DFT results

According to hybrid DFT (HSE06), a neutral oxygen monovacancy (site 1 of 4) in ScAgV2O7 (C2) (33-atom simulation cell) has a calculated largest eigenvalue gap in the neighborhood of the Fermi level of 3.041 eV and a calculated electronic gap between occupied and empty levels of 3.041 eV. According to DFT (LDA), Ag2HgO4 (I41/a) has a calculated largest eigenvalue gap in the neighborhood of the Fermi level of 0.770 eV and a calculated electronic gap between occupied and empty levels of 0.770 eV. At the hybrid DFT (HSE06) level, a neutral cadmium monovacancy (site 2 of 3) in ordered CdSe0.6Te0.4 (I-4m2) (30-atom simulation cell) shows a calculated largest eigenvalue gap in the neighborhood of the Fermi level of 1.468 eV and a calculated electronic gap between occupied and empty levels of 0.000 eV. In the lab, CdSe0.6Te0.4 (hexagonal, P63mc) shows a band gap of 1.55 eV (film, optical absorption). At the mTASK level, neutral antisite copper on the antimony sublattice in Cs4RbCuSb2 (R-3m) (32-atom simulation cell) shows a calculated largest eigenvalue gap in the neighborhood of the Fermi level of 1.319 eV and a calculated electronic gap between occupied and empty levels of 0.714 eV.